First-principles data

| formula | symmetry | system | method | remark | result | measured |
|---|---|---|---|---|---|---|
| cubic NaK₂Sb | F4̄3m, no. 216 | - | GGA-PBEsol | - | elastic stiffness c44 11.40 GPa; Hill-averaged Poisson ratio 0.281; longitudinal sound velocity vl (polycrystalline) 3.105 km/s; polycrystalline shear wave velocity 1.713 km/s; ΘD (elastic) 178.2 K | - |
| Zn5SSe4 | I-4m2 | - | PET-MAD-S 1.6 (machine-learned potential) | - | bulk modulus K 63 GPa | - |
| tetragonal Au₂Hf | I4/mmm, no. 139 | - | GGA-PBEsol | - | electron-phonon resistivity at 300 K 50 uOhm cm | - |
| orthorhombic GaNaFr₂Cl₃F₃ | Fmm2, no. 42 | - | PET-MAD-S 1.6 (machine-learned potential) | - | ΔEf -2.4 eV atom⁻¹ | - |
| red ZnP₂ | - | uniaxial [001] strain of -1.5% | r²SCAN | without LO-TO splitting | highest-frequency Γ mode without LO–TO splitting 484 cm-1 | - |
| HgGaBr | P3m1 | - | rev-vdW-DF2 | - | V/N 30 Å^3/atom | - |
| cubic TiHf₃CN₃ | Pm3̄m, no. 221 | - | SOGGA | - | theoretical band gap 0.0 eV | - |
| tetragonal CuIr | I4₁/amd, no. 141 | - | GGA-PBEsol | - | electron-phonon resistivity at 300 K 18 uOhm cm | - |
| hexagonal BaS | P6₃/mmc, no. 194 | - | PET-OMAD-S (machine-learned potential) | - | bulk modulus K 42 GPa | BaS (Fm-3m): bulk modulus = 55.1 GPa (powder, isothermal, pressure derivative assumed 5.5, static compression) |
| trigonal Mo₃S₂Se₄ | P3̄m1, no. 164 | - | optB86b-vdW | - | V/N 19 Å^3/atom | - |
| BaCaMg2Au4Sn2 | C222 | - | PET-MAD-S 1.6 (machine-learned potential) | - | polycrystalline shear wave velocity 1.515 km/s; ΘD (elastic) 175.5 K | - |
| rhombohedral InB₃As₄ | R3m, no. 160 | at a pressure of 10 GPa | HSE12 | - | V/N 15 Å^3/atom | - |
| rhombohedral AuCs₂Cl | R3m, no. 160 | - | GGA-PBEsol | - | Hill shear modulus 4.99 GPa; Young's modulus (Voigt–Reuss–Hill average) 13.17 GPa; elastic stiffness c11 16.00 GPa; elastic stiffness c12 9.06 GPa; elastic stiffness c13 9.34 GPa | - |
| Pt2CuIn | I4/mmm | - | WC | - | mean density of states in a window of roughly ±0.2 eV centred on EF 0.284 states/eV per atom; average Fermi velocity 9.313 10⁵ m/s | - |
| wurtzite ZnS | P6₃mc, no. 186 | at a pressure of 2 GPa | Stillinger-Weber (force field) | - | V/N 19 Å^3/atom | ZnS (P63mc) at ambient pressure: volume = 19.81 Å³/atom (diffraction) |
| monoclinic Na₂TeSOF₄ | Cm, no. 8 | - | r²SCAN | without LO-TO splitting | highest-frequency Γ mode without LO–TO splitting 868 cm-1 | - |
| Zn5S2Te3 | I-4m2 | - | Stillinger-Weber (force field) | - | V/N 25 Å^3/atom | - |
| cubic CuLiSe | F4̄3m, no. 216 | - | PET-OMat-S (machine-learned potential) | without LO-TO splitting | highest-frequency Γ mode without LO–TO splitting 315 cm-1 | - |
| cubic TaZrBa₂O₆ | Fm3̄m, no. 225 | - | r²SCAN+rVV10 | - | mean density of states in a window of roughly ±0.2 eV centred on EF 0.196 states/eV per atom | - |
| orthorhombic AgNi₅ | Cmmm, no. 65 | in the unit cell of Ni₅In | r²SCAN+rVV10 | - | mean density of states in a window of roughly ±0.2 eV centred on EF 1.267 states/eV per atom; spin polarisation of the electronic states near the Fermi level -76.42 %; highest spin moment of any atom 0.786 μ_B | - |
| monoclinic Al₄N₃P | Cm, no. 8 | shear strain of +1.5% between the [010] and [100] directions | GGA-PBEsol | - | E_strain 0.732 meV/atom; shear stress τ 1.240 GPa | - |
| monoclinic Ga₂InBAs₄ | Pm, no. 6 | - | HISS | - | theoretical direct band gap 0.762 eV; hole effective mass (harmonic mean over directions) 0.144 m₀ | - |
| MgHgI2 | P63/mmc | - | r²SCAN | without LO-TO splitting | highest-frequency Γ mode without LO–TO splitting 291 cm-1 | - |
| AgMg2GaS4 | I-42m | - | r²SCAN+D4 | - | hole effective mass (harmonic mean over directions) 1.960 m₀; ω_max(Γ) of the simulation cell 363.3 cm-1 | - |
| monoclinic Pd₂ZnSi₂ | C2/m, no. 12 | - | r²SCAN-L | - | theoretical band gap 0.0 eV | - |
| hexagonal CuZr₆Si₂ | P6̄2m, no. 189 | - | r²SCAN | - | V/N 20 Å^3/atom | - |
| orthorhombic AlZnMg₆ | Amm2, no. 38 | - | DFT-LDA | - | ΔEf 0.0 eV atom⁻¹ | - |
| Cr2IrAu5 | I4/mmm | - | r²SCAN | - | ΔEf 0.0 eV atom⁻¹ | - |
| ZrTiTa2Mo6 | Amm2 | -1.5% biaxial strain in the (001) plane | GGA-PBEsol | - | V/N 16 Å^3/atom | - |
| monoclinic HgZnPt₂Hf₂ | C2/m, no. 12 | - | HSE | - | lowest optical phonon frequency at Γ (imaginary shown as negative) 57.78 cm-1 | - |
| Cu2ZnSnS2Se2 | Fmm2 | - | r²SCAN | - | ΔEf -0.5 eV atom⁻¹ | - |
| orthorhombic CuPdS₂ | Pmna, no. 53 | in the unit cell of PtCuS₂ | r²SCAN+SOC | - | theoretical band gap 0.0 eV | - |